Calculated properties

orthorhombic AlPS4 (I222), substitutional I on the S site (I_{S}), 4.17% I by hybrid DFT (HSE06) => calculated occupied-unoccupied gap 1.357 eV, largest single-site spin moment (m_max) 0.233 μB
orthorhombic YRe2SiC (Cmcm) by PET-MAD-S 1.6 (machine-learned potential) => V/N 15.5 Å3/atom
monoclinic Bi3SbTe6 (Pm), freestanding sheet, 1 layer by PBEsol+D3(BJ) => conduction band minimum below the vacuum level 4.39 eV
Cu5Au4Zn3 (P321) by PET-OMAD-S (machine-learned potential) => ΔHf -0.06 eV atom⁻¹
monoclinic HfSSe (Cm) by DFT (LDA) => calculated band gap Eg 0.39 eV
monoclinic SnGeO4 (P2/c), substitutional N on the O site (N_{O}) (next to 1 Ge and 2 Sn), 1 in 16 by DFT (LDA) (remark: doubtful: it includes the strain energy of another functional's geometry) => energy of substitution 4.28 eV
rhombohedral CdPbSSe (R3m) by DFT-PBE => V/N 25.5 Å3/atom
3C-GaP by PET-MAD-S 1.6 (machine-learned potential) => V/N 20.2 Å3/atom; vs lab value: volume = 20.24 Å³/atom (diffraction)
cubic Hf4CN3 (Pm-3m), neutral C vacancy (V_{C}), 32-atom cell by vdW-DF => DOS near EF (about ±0.4 eV) 0.317 states/eV per atom
trigonal Sn2SeS3 (P-3m1), freestanding sheet, 2 layers by PBE+D3(BJ) => energy of cleavage 0.36 J/m^2
tetragonal Ga2AlPAs2 (I-4m2) by HSE06@PBE => calculated band gap Eg 2.11 eV
monoclinic Nb4CN3 (Cm) by DFT-PBE => DOS near EF (about ±0.4 eV) 0.355 states/eV per atom